First-principles data

[r2SCAN+rVV10] La3Cu3As4 [R-3m, #166]: average volume per atom = 21.9 Å³ per atom
[r2SCAN+rVV10] NaLiIn2Po4 [I-4, #82]: average volume per atom = 38.3 Å³ per atom
[r2SCAN+U] Ra2WMoO6 [I4/mmm, #139]: average volume per atom = 14.3 Å³ per atom
[DFT (PBEsol)] TlCdVO4 [Cc]: average volume per atom = 17.9 Å³ per atom
[r2SCAN+D4] sulfuric acid [C2/c, #15]: average volume per atom = 10.6 Å³ per atom; vs experimental value: volume = 11.15 Å³/atom (diffraction)
[HSEsol] HeZnTe [F-43m]: average volume per atom = 20.0 Å³ per atom
[DFT (r2SCAN)] Hf4Rh7Si6 [Im-3m]: average volume per atom = 15.0 Å³ per atom
[DFT (r2SCAN)] Tl2HfSe3 [P2_1/m, #11]: average volume per atom = 28.7 Å³ per atom; vs experimental value: volume = 27.78 Å³/atom (296 K, diffraction)
[DFT (PBE)] thulium nitride [Fm-3m, #225]: average volume per atom = 13.9 Å³ per atom; vs experimental value: volume = 13.90 Å³/atom (diffraction)
[r2SCAN+D3] CuTe2I [C2221]: average volume per atom = 33.0 Å³ per atom; vs experimental value: CuTe2I (P21/c): volume = 30.99 Å³/atom (diffraction)
[DFT (r2SCAN)] Nb2VAlB8 [P6/mmm]: average volume per atom = 8.7 Å³ per atom
[DFT (r2SCAN)] Cs3H2PO3(HPO3) [Cm, #8]: average volume per atom = 18.9 Å³ per atom
[hybrid DFT (HSE06)] RbY2F7 [Cmmm, #65]: average volume per atom = 17.4 Å³ per atom
[DFT (PBE)] antimony trioxide [R-3m, #166]: average volume per atom = 20.9 Å³ per atom; vs experimental value: Sb2O3 (Fd-3m): volume = 17.10 Å³/atom (diffraction)
[DFT (r2SCAN)] Rb2TiSiO5 [Cm]: average volume per atom = 18.8 Å³ per atom
[r2SCAN+rVV10] SrPbS2 [P4/mmm, #123]: average volume per atom = 26.7 Å³ per atom
[DFT (r2SCAN)] Co2IrPd2 [P-6m2, #187]: average volume per atom = 13.5 Å³ per atom
[DFT (r2SCAN)] LiIrF6 [R-3]: average volume per atom = 12.3 Å³ per atom; vs experimental value: volume = 12.60 Å³/atom (diffraction)
[r2SCAN+U] TbGaWO6 [P2_1, #4], NSP calculation: average volume per atom = 12.0 Å³ per atom
[hybrid DFT (HSE06)] chalcopyrite AgAlSe2 [I-42d]: average volume per atom = 24.8 Å³ per atom; vs experimental value: volume = 23.83 Å³/atom (diffraction)
[DFT (r2SCAN)] InAlSe2 [I-4m2]: average volume per atom = 25.9 Å³ per atom
[r2SCAN+D4] IrTeI [Pnma, #62]: average volume per atom = 26.6 Å³ per atom
[DFT (r2SCAN)] YMnAs2 [R-3m, #166]: average volume per atom = 21.2 Å³ per atom
[DFT (r2SCAN)] K3Ag2Cu2O8 [P-1, #2]: average volume per atom = 15.8 Å³ per atom